DFT results

crystal	symmetry	case	method	remark	result	measured
monoclinic Al5CuNi2Ru2	P2/m, No. 10	+2.4% [001] uniaxial strain	rev-vdW-DF2	-	density of states N(E) averaged over approximately EF ± 0.2 eV 0.345 states/eV per atom	-
trigonal C2O8SiW	P3, No. 143	-	GGA-PBE	doubtful: it includes the strain energy of another functional's geometry	heat of formation -1.4 eV/atom	-
InAl5N3As3	P3m1	-	GGA-PBEsol	-	average volume per atom 16 Å³/atom	-
rhombohedral PbSnTe2	R-3m, No. 166	-	GGA-PBEsol	without LO-TO splitting	highest optical phonon frequency at Γ 110 cm^-1	Pb0.5Sn0.5Te (alloy, cubic rocksalt, Fm-3m): highest zone-centre phonon 29.04 cm⁻¹ (5 K, inelastic neutron scattering)